Cu4TiMg (F-43m, No. 216); RPA@r2SCAN; formation energy per atom: -0.05 eV per atom
Ca2MgCo2 (Immm), on the lattice of Ca2MgRh2; PBEsol+DMFT; maximum dynamically screened moment of a d shell in the paramagnetic state: 0.749 μ_B; largest equal-time local magnetic moment of any d shell: 1.413 μ_B; mass enhancement m*/m: 2.666
GaAlIn2Se6 (P1, No. 1), +2.25% axial strain along [001] at fixed cross-section; DFT (PBEsol); hole effective mass (harmonic mean over directions): 0.334 mₑ; elastic strain energy: 2.509 meV/atom; tension-positive uniaxial stress: 1.385 GPa
Pd8Ni3Pt (P1), -0.8% uniaxial strain along [100]; PET-OMat-S (machine-learned potential); V/N: 14.4 Å³ per atom
Zn2Ga2O5 (P-3m1, No. 164); RPA@r2SCAN (remark: doubtful: it includes the strain energy of another functional's geometry); formation energy per atom: -1.82 eV per atom
Sn3Hf2Se10 (P-3m1, No. 164); r2SCAN+D3(BJ); effective mass of electrons: 0.40 mₑ
TiSe2 (R-3m, No. 166); DFT-LDA; compression modulus: 44 GPa
Sn5Si8C (R3m, No. 160); SevenNet-0 (machine-learned potential) (remark: doubtful: it relaxed to a cell whose proportions differ from the given one's by over 8%); lowest ω_opt(Γ) (< 0 if imaginary): 22.88 cm-1
BiAgTe2 (R3m, No. 160); DFT (PBEsol); lattice parameter a: 4.769 angstrom; unit-cell parameter c: 21.84 angstrom; density: 6.627 g/cm³; mean nearest-neighbor separation: 2.836 angstrom; vs measured: BiAgTe2 (phase not stated): density = 8.14 g/cm³ (X-ray density)
GaHgCsF6 (P312, No. 149); SCAN0; calculated smallest direct gap: 6.233 eV
NbCu2Al (Fm-3m); DFT (PBEsol); elastic stiffness constant C44: 74.71 GPa; Poisson's ratio (Voigt–Reuss–Hill average): 0.383; aggregate compressional wave velocity VP: 5.468 km s⁻¹; transverse acoustic velocity vT in polycrystalline form: 2.386 km s⁻¹; Debye temperature (elastic): 334.5 K
Si5S6 (C2/m), +1.6% uniaxial strain along [100], other dimensions held; r2SCAN meta-GGA; calculated band gap: 0.00 eV
SnSb2Te4 (R-3m, No. 166), under 6 GPa; rev-vdW-DF2; V/N: 29.1 Å³ per atom; vs measured: SnSb2Te4 (R-3m) at ambient pressure: volume = 31.94 Å³/atom (diffraction)
NbPdNO (P4/nmm); r2SCAN meta-GGA; density: 8.784 g/cm³; mean nearest-neighbor separation: 2.293 angstrom; lattice parameter a: 3.391 angstrom; unit-cell parameter c: 7.538 angstrom; ⟨d⟩ from the Pd site to its 8 NNs: 2.445 angstrom
δ-VPO5; r2SCAN+D3(BJ); hole effective mass (harmonic mean over directions): 4.377 mₑ
Sr3Cd2SnGe (Imm2); r2SCAN meta-GGA; DOS within ~0.4 eV of EF: 0.487 states/eV per atom
Zn2HgCdSe4 (Pm, No. 6); r2SCAN meta-GGA; compression modulus: 57 GPa
RuCo3Ni2Si4 (C2/m, No. 12); DFT (PBEsol); calculated band gap: 0.00 eV
Sr2Zn3Ga4Pb (P-4m2), +1.6% uniaxial strain along [110], other dimensions held; WC; DOS within ~0.2 eV of EF: 0.339 states/eV per atom
ordered Cd0.625Hg0.375S (P3m1, No. 156), 38% unlike-species pairs, P3m1 ordering; r2SCAN meta-GGA; lowest photon energy hν with α ≥ 10 μm⁻¹: 2.623 eV; reflectivity R(λ = 589 nm): 20.62 %; refractive index at 589 nm: 2.610; k at 589 nm: 0.347; refractive index at 193 nm: 2.495; k at 193 nm: 1.128
RuOsZr8 (P-1, No. 2), -1.6% axial strain in the [001] direction; PET-OMat-S (machine-learned potential); elastic strain energy: 2.511 meV/atom; tension-positive uniaxial stress: -2.484 GPa
NbVO4 (Cmmm, No. 65); PET-OMat-S (machine-learned potential); E − E(P-421m): 26.41 meV/atom
SiSb4Se7 (P-3m1, No. 164); r2SCAN+rVV10; Voigt–Reuss–Hill shear modulus: 24.80 GPa; VRH-averaged elastic modulus E: 61.15 GPa; elastic stiffness constant C11: 96.90 GPa; elastic stiffness constant C12: 25.31 GPa; elastic stiffness constant C13: 20.83 GPa
Hf8Cr (I4/mmm), on the lattice of Nb8Cr; DFT (PBEsol); DOS within ~0.2 eV of EF: 1.314 states/eV per atom